Calculated properties

## barium tantalum sulfide (BaTaS3) in P6_3/mmc, (10-10) surface, 11.7 Å thick film
PBEsol results
calculated band gap: 0.00 eV

## S3Sb4Se3 in Pm, As-on-Se substitution (site 5 of 6), site fraction 1/12
PBE+D3(BJ) results
lattice constant a: 11.08 Å
lattice constant b: 3.898 Å
lattice constant c: 11.45 Å
mean distance from the doped site to its 3 nearest neighbours: 2.719 Å
change in volume per atom: -0.450 %

## Au6InSn in P4/mmm
PBEsol results
density of states within about 0.4 eV of the Fermi level: 0.324 states/eV per atom

## ClMg2P in P-6m2
PBE results
mean electron effective mass: 0.30 m_e

## In-Au-Bi compound InAu2Bi in P-6m2, (11-20) surface, 6.6 Å thick film
PET-MAD-S 1.6 (machine-learned potential) results
surface energy: 0.64 J/m2

## C3Hf4N in Pm-3m, Ti-on-Hf substitution (next to 6 C), site fraction 1/16
PBEsol results
density of states within about 0.4 eV of the Fermi level: 0.199 states/eV per atom

## wurtzite gallium arsenide(11-20) surface in P6_3mc, 4.0 Å thick film
HSE06@PBE results
calculated band gap: 2.41 eV
measured: GaAs (phase not stated): band gap = 1.42 eV (approximate, undoped)

## tungsten molybdenum nitride (WMo3N2) in Pmm2
LDA results
lattice constant a: 4.212 Å
lattice constant b: 4.214 Å
lattice constant c: 7.880 Å

## potassium copper niobium oxide (KCuNb2O6) in R32, neutral vacant O site (3-fold site), relative to the pure elements, supercell of 40 atoms
PBEsol results
remark: doubtful: it includes the strain energy of another functional's geometry
formation energy: 4.56 eV

## lanthanum zinc germanide (La2Zn6Ge3) in P-62m
r2SCAN results
volume: 19.2 Å³/atom
measured: volume = 19.41 Å³/atom (diffraction)

## CSi3 in P3m1, Al substituting for C (site 1 of 2), 1 in 8
LDA results
remark: doubtful: it includes the strain energy of another functional's geometry
substitution energy: 1.50 eV

## In3Al3AsSb5 in Pmm2, Ge substituting for In (site 3 of 3), 1 in 6
PBEsol results
calculated gap between filled and empty levels: 0.000 eV

## K2NiAs2 in Cmcm, (100) surface, 12.8 Å film
PBE results
remark: doubtful: it includes the strain energy of another functional's geometry
surface energy: 0.36 J/m2

## yttrium scandium indium nitride (YSc2InN4) in I-4m2, (100) surface, 11.6 Å thick film
PBEsol results
mean distance to the nearest neighbour: 2.220 Å
distance between the film's outermost nuclei: 9.401 Å
shortest distance between two atoms: 2.163 Å

## magnesium zinc sulfide (MgZn3S4) in Pmm2, ε_biaxial = +3%, strain plane (001)
PBE results
lattice constant a: 4.009 Å
lattice constant b: 8.027 Å
lattice constant c: 5.300 Å

## gadolinium nickel silicide (GdNiSi) in P4/nmm
PET-OMat-S (machine-learned potential) results
elastic constant C44: 48.64 GPa
Poisson's ratio (Hill average): 0.277
longitudinal speed of sound in a polycrystal: 4.440 km/s
transverse speed of sound in a polycrystal: 2.467 km/s
elastic Debye temperature: 311.6 K

## gallium aluminum arsenide (GaAlAs2) in P3m1, neutral vacant As site (site 1 of 6), 48-atom supercell
PBE results
remark: doubtful: the moment doesn't fit the electron count, so bands are partly filled on this k-mesh
net spin moment of the cell: 0.778 μB
largest spin moment on one atom: 0.042 μB

## cubic CaTiO3 in Pm-3m, neutral Ti-on-Ca antisite, 40-atom cell
PBEsol results
largest spin moment on one atom: 1.412 μB

## Ag2Cl2CsI in P2_1/m
PBEsol results
lattice constant a: 7.550 Å
lattice constant b: 5.767 Å
lattice constant c: 9.218 Å
density: 4.775 g/cm³
mean distance to the nearest neighbour: 2.766 Å
β of the conventional cell: 108.7 °

## zincblende aluminum nitride
r2SCAN results
calculated band gap: 3.94 eV
measured: band gap = 5.4 eV (zincblende, indirect)

## NbMoN2 in P3m1, neutral Mo vacancy (site 2 of 2), 32-atom cell, from the pure elements
r2SCAN results
formation energy: 0.77 eV

## platinum palladium germanide (PtPdGe2) in Pmc2_1, (010) surface, 18.4 Å thick film
PBEsol results
work function: 4.77 eV

## cobalt nickel silicide (CoNiSi4) in R-3m, Ge-on-Si substitution (4-fold site), site fraction 1/16
PBEsol results
lattice constant a: 3.784 Å
lattice constant c: 18.55 Å
mean distance from the doped site to its 4 nearest neighbours: 2.349 Å
change in volume per atom: 0.993 %

## bismuth, film, in (11-20) orientation,, ~9 Å thick, outermost Bi replaced by In
PBEsol results
mean distance to the nearest neighbour: 3.065 Å
height between the outermost atoms: 6.387 Å
distance from a replaced site to the nearest atom of the rest of the film: 3.108 Å